First-principles data

tetragonal RbBi (space group P4/mmm, no. 123); PBE+D3; mean atomic volume 36.5 Å3/atom
rock-salt stannous sulfide (space group Fm-3m, no. 225); DFT (PBE); mean atomic volume 24.9 Å3/atom [lab value: volume 24.39 Å³/atom (diffraction)]